First-principles data

compound; symmetry; case; experimental value; theory; remark; result
PdAg3; Pmmn; (100) face, 7.0 Å film; -; TASK; doubtful; density of states within about 0.2 eV of the Fermi level 0.291 states/eV per atom
Tb2BiO2; I4/mmm; (100) face, 7.7 Å film; -; DFT (PBEsol); -; net magnetic moment 2.4 μB/atom
FeCo5Ni12; Cmmm; -; -; PET-OMat-S (machine-learned potential); -; "shear modulus (Hill average) 96.15 GPa; Young's modulus (Hill average) 247.4 GPa; Poisson's ratio (Hill average) 0.287; longitudinal speed of sound in a polycrystal 5.980 km/s; transverse speed of sound in a polycrystal 3.270 km/s; elastic Debye temperature 490.8 K"
Ga2GeBi; I-42d; neutral point defect Vac_Ge, 32-atom cell; -; DFT (PBEsol); -; "mean outward shift of the defect site's first shell of neighbours -0.612 Å; largest shift of a host atom 0.614 Å"
In4N2PAs; P3m1; neutral N-on-P antisite, 32-atom cell, from the pure elements; -; rSCAN; doubtful: it includes the strain energy of another functional's geometry; formation energy 0.4 eV
Sc16SeS; P-62m; -; -; BEEF-vdW; doubtful: it includes the strain energy of another functional's geometry; energy of mixing from Sc8Se and Sc8S in the P-62m structure 1.964 meV/atom
In2GaAl3Sb6; P1; neutral point defect Vac_Sb (site 3 of 3), 36-atom cell; -; HSE06 hybrid DFT; -; "calculated widest gap near the Fermi level 0.231 eV; calculated gap between filled and empty levels 0.000 eV"
HfNb2VN4; P3m1; (11-20) face, 5.9 Å film; -; DFT (PBEsol); -; work function 3.8 eV
dicobalt nitride; P-31m; -; Co2N (Pnnm): volume = 9.52 Å³/atom (diffraction); DFT (PBEsol); -; volume 9 Å³/atom
ordered RuCl2.5I0.5; Amm2; neutral point defect Xe_i, 32-atom cell, from the pure elements; -; r2SCAN+rVV10; -; formation energy 2.7 eV
CaZnAl; C2/m; point defect Mg_Zn, 1 in 12; -; HSE06 hybrid DFT; -; density of states within about 0.4 eV of the Fermi level 0.407 states/eV per atom
LaRhSiN; P4/nmm; -; -; HISS; -; density of states within about 0.4 eV of the Fermi level 0.248 states/eV per atom
SrLa4Ag5; P4/mmm; -; -; AM05; -; density of states within about 0.2 eV of the Fermi level 1.008 states/eV per atom
SrCa2Al; P4mm; (110) face, 5.4 Å film; -; AM05; -; work function 1.7 eV
MoSi7C8; I-4m2; point defect Ge_Si (site 1 of 2), 1 in 14; -; r2SCAN meta-GGA; -; substitution energy 1.3 eV
CsCrP2S7; C2; point defect As_S (site 1 of 4), 1 in 28; -; r2SCAN meta-GGA; -; largest spin moment on one atom 2.849 μB
Pd2Au3Cu; C2/m; neutral point defect Vac_Pd (site 3 of 3), 36-atom cell; -; DFT (PBEsol); -; density of states within about 0.4 eV of the Fermi level 0.458 states/eV per atom
Cd3ZnSe2Te2; Pmm2; neutral Te interstitial, 32-atom cell, from the pure elements; -; r2SCAN meta-GGA; -; formation energy 1.7 eV
Hf5Ir3; P63/mcm; -; -; DFT (PBEsol); -; density of states within about 0.4 eV of the Fermi level 0.844 states/eV per atom
HfZr2TaN4; P-6m2; neutral Hf-on-Ta antisite, 32-atom cell; -; r2SCAN meta-GGA; -; "mean outward shift of the defect site's first shell of neighbours 0.036 Å; largest shift of a host atom 0.036 Å"
ordered CdS0.25Te0.75; Amm2; point defect As_Te (site 2 of 2), 1 in 12; -; r2SCAN meta-GGA; -; "lattice constant a 4.471 Å; lattice constant b 9.026 Å; lattice constant c 12.72 Å; mean distance from the doped site to its 4 nearest neighbours 2.587 Å; change in volume per atom -1.543 %"
VWCo2Ge2; Pmn21; -; -; r2SCAN+rVV10; -; formation energy -0.1 eV/atom
ordered In0.6Ga0.4P; I-4m2; (100) face, 8.0 Å film; -; sX-LDA; -; ionization energy 5.6 eV
Sr2LaInTe4; P2/m; neutral point defect La_Sr (site 1 of 2), 32-atom cell; -; HSE06 hybrid DFT; doubtful; "net spin moment of the cell 0.000 μB; largest spin moment on one atom 0.000 μB"
La4AuBr5; C2/m; -; -; HSE06 hybrid DFT; -; density of states within about 0.2 eV of the Fermi level 0.344 states/eV per atom
LaYMg2Cd4; P4/mmm; -; -; DFT (PBEsol); -; "elastic constant C33 79.42 GPa; elastic constant C44 38.95 GPa; highest zone-centre vibration of the computed cell 198.5 cm⁻¹; energy of mixing from LaYCd6 and LaYMg6 in the P4/mmm structure -95.73 meV/atom; Poisson's ratio (Hill average) 0.295; longitudinal speed of sound in a polycrystal 3.837 km/s"
Hg4ZnSeTe4; I-4; point defect Al_Hg, 1 in 12; -; r2SCAN meta-GGA; -; "lattice constant a 10.11 Å; lattice constant c 6.399 Å; mean distance from the doped site to its 4 nearest neighbours 2.606 Å; change in volume per atom -0.173 %"
La5Ir2Zn5; -; (100) film, about 12 Å thick (on the ordered crystal's own axes), with Nd for the outermost La; -; DFT (PBEsol); -; net magnetic moment 0.3 μB/atom
Ti6Al2O; Fm-3m; point defect Mo_Ti, 1 in 24; -; r2SCAN meta-GGA; doubtful; substitution energy 0.6 eV
Ba2Bi2O2Te3; C2/m; (010) face, 8.7 Å film; -; HSE06 hybrid DFT; -; ionization energy 4.6 eV
Hf2Rh6C; Fm-3m; (111) face, 18.3 Å film; -; vdW-DF3-opt1; doubtful: it includes the strain energy of another functional's geometry; surface energy 2.6 J/m2
FeIr2Pd; R-3m; (11-20) face, 5.4 Å film; -; DFT (PBEsol); -; "density of states within about 0.2 eV of the Fermi level 1.287 states/eV per atom; spin polarisation near the Fermi level -2.70 %; largest spin moment on one atom 2.772 μB"